With hybrid DFT (HSE06), we obtain for the (110) surface of zinc-blende ZnS (F-43m) (7.6 Å film) a computed band gap of 3.72 eV. In experiments on bulk ZnS (F-43m), the band gap is 3.7 eV (295 K, optical transmission). With PBE0@PBE, we obtain for the orthorhombic Cd₂SeTe (1 0 0) surface (Pmn2₁) (6.7 Å thin film) a computed band gap of 3.14 eV. Calculations on a 2D sheet of monoclinic BiSb₃Se₄Te₂ (Pm) (2 monolayers) with hybrid DFT (HSE06) yield a computed band gap of 0.83 eV. Calculations on a 2D sheet of hexagonal tungsten disulfide (P6₃/mmc) (4 monolayers) with HSE06@PBE yield a computed band gap of 1.53 eV. Measurements on WS2 (2H monolayer, P63/mmc) find an optical gap of 2.02 eV (monolayer, film, 80 K, photoluminescence). Calculations on the monoclinic zinc metasilicate (1 0 0) surface (C2/m) (11.8 Å thin film) with HSE06@PBE yield a computed band gap of 3.31 eV. Calculations on the diyttrium carbide electride (112̄0) surface (10.7 Å thin film) with r2SCAN+rVV10 yield a computed band gap of 0.00 eV. Measurements on bulk Y2C (R-3m) find a band gap of 0 eV (metallic, no gap). Calculations on rhombohedral Na₂TaNbO₆ (R3) with DFT (LDA) yield a computed band gap of 2.53 eV. With DFT (PBE), we obtain for the cubic Li₂AgSn (1 1 0) surface (F4̄3m) (4.7 Å thin film) a computed band gap of 0.00 eV. With WC, we obtain for tetragonal strontium titanate (P4/mbm) a computed band gap of 1.87 eV. Measurements on SrTiO3 (cubic perovskite, Pm-3m) find a band gap of 3.25 eV. Calculations on the chalcopyrite copper aluminum disulfide (1 1 0) surface (7.5 Å thin film) with PBE+D3 yield a computed band gap of 1.79 eV. As measured, bulk CuAlS2 (chalcopyrite, I-42d) has a band gap of 3.5 eV (298 K). Calculations on rock-salt MgSe (Fm-3m) with HSE06@PBE yield a computed band gap of 2.65 eV. In experiments on MgSe (zinc blende, F-43m), the band gap is 4.05 eV (300 K). With DFT (LDA), we obtain for the Heusler Ni₂MnIn (1 1 0) surface (8.6 Å thin film) a computed band gap of 0.00 eV. With HSE06@PBE, we obtain for the (010) surface of SnSi5 (Imm2) (5.9 Å film, hydrogen-capped) a computed band gap of 1.80 eV. With DFT (PBEsol), we obtain for the (11-20) surface of HgZnTe2 (P3m1) (6.8 Å film) a computed band gap of 1.45 eV. With DFT (PBEsol), we obtain for the trigonal PtCuAl₃ (112̄0) surface (P3m1) (8.4 Å thin film) a computed band gap of 0.00 eV. With DFT (PBE), we obtain for the hexagonal barium disilicide (112̄0) surface (P6/mmm) (6.1 Å thin film) a computed band gap of 0.00 eV. As measured, bulk BaSi2 (phase not stated) has a band gap of 1.3 eV (approximate value).